DFT results

Task: estimate the HSE06 result for MgNaAs in P4/nmm.
Answer: calculated bandgap 1.82 eV

Q: What does HSE06 give for GaNbV2O8 in Cm?
A: The calculated direct band gap is 2.66 eV, the theoretical density is 4.54 g cm⁻³ and the decomposition energy (negative if stable) is 34 meV atom⁻¹.

Q: What does r²SCAN give for the (114) facet of Pr3Li4Ge4 in Immm?
A: The surface energy σ is 1.09 J m⁻².

In the lab, Sr2SiS4 (monoclinic P21/m) shows a band gap of 4.35 eV (powder, diffuse reflectance).
Task: estimate the r²SCAN result for Sr2SiS4 in P21.
Answer: calculated bandgap 3.54 eV